ThS (Fm-3m): theory against experiment

Band gap. In the lab it is 0 eV (a metal, no gap). Calculations give 0.00 eV with GGA-PBEsol, 0.00 eV with r²SCAN+SOC, 0.00 eV with rVV10, 0.00 eV with MS2, 0.00 eV with r2SCAN meta-GGA, 0.00 eV with DFT-LDA, 0.00 eV with LDA (VWN), 0.00 eV with GGA-PBE, 0.00 eV with r²SCAN+rVV10 and 0.00 eV with HSE06 hybrid DFT.

Volume. Measurements give 22.80 Å³/atom (diffraction) and 22.93 Å³/atom (diffraction). Calculations give 23.01 Å³/atom with PBE0, 23.43 Å³/atom with r2SCAN meta-GGA, 25.47 Å³/atom with vdW-DF2, 23.49 Å³/atom with r²SCAN-L, 23.21 Å³/atom with r²SCAN+rVV10, 22.29 Å³/atom with DFT-LDA, 22.97 Å³/atom with HSE06 hybrid DFT, 24.04 Å³/atom with rVV10, 23.35 Å³/atom with GGA-PBE, 22.56 Å³/atom with HSEsol, 23.53 Å³/atom with optB88-vdW, 22.55 Å³/atom with AM05, 22.62 Å³/atom with GGA-PBEsol and 23.23 Å³/atom with SCAN.

Density. Experiment gives 9.56 g/cm³ (given as specific gravity). Calculations give 9.36 g/cm³ with r2SCAN meta-GGA, 9.45 g/cm³ with r²SCAN+rVV10 and 9.39 g/cm³ with GGA-PBE.

Formation energy. Measurements give -94.5 kcal/mol, or -2.05 eV/atom (formation enthalpy, single crystal, 298 K), -399.6 kJ/mol, or -2.071 eV/atom (formation enthalpy, cubic, 298 K) and -395.4 kJ/mol, or -2.049 eV/atom (formation enthalpy, 298.15 K). Calculations give -2.068 eV/atom with PET-MAD (a learned potential that was trained on r²SCAN), at its own relaxed structure and not DFT's, -2.041 eV/atom with r2SCAN meta-GGA, -1.956 eV/atom with GGA-PBEsol, -2.042 eV/atom with PET-OMATPES (a learned potential that was trained on r²SCAN), at its own relaxed structure and not DFT's, -2.061 eV/atom with r²SCAN+rVV10, corrected for spin-orbit coupling, -1.764 eV/atom with revPBE, -1.77 eV/atom with RPA, on the r²SCAN structure, -1.892 eV/atom with MS2, -2.076 eV/atom with r²SCAN+rVV10, -1.987 eV/atom with SCAN, -2.01 eV/atom with HSE06 hybrid DFT, -1.96 eV/atom with vdW-DF3-opt2, -2.014 eV/atom with DFT-LDA and -2.012 eV/atom with PBE0.

Bulk modulus. Experiment gives 145 GPa (static compression). Calculations give 114.5 GPa with rVV10, 136.7 GPa with DFT-LDA, 128 GPa with r²SCAN+rVV10, 114.3 GPa with MACE-MPA-0 (machine-learned potential), 131.5 GPa with GGA-PBEsol and 124 GPa with r2SCAN meta-GGA.

Resistivity at 300 K. In the lab it is 20 μΩ cm (cubic, 293 K). Calculations give 6.95 μΩ cm with GGA-PBEsol and 11.41 μΩ cm with r2SCAN meta-GGA.